orthorhombic AlGa3As3Sb [No. 25] by PBE+D3 -> V/N 25.0 A^3/atom
rhombohedral Ba2PCl [No. 166] by PBEsol -> V/N 33.9 A^3/atom; vs measured: volume 35.15 Å³/atom (diffraction)
O3-RhNaO2 by PBEsol -> V/N 10.7 A^3/atom; vs measured: volume 10.75 Å³/atom (diffraction)
triclinic MgAgLiC2O6 [No. 1] by SevenNet-l3i5 (machine-learned potential) -> V/N 11.1 A^3/atom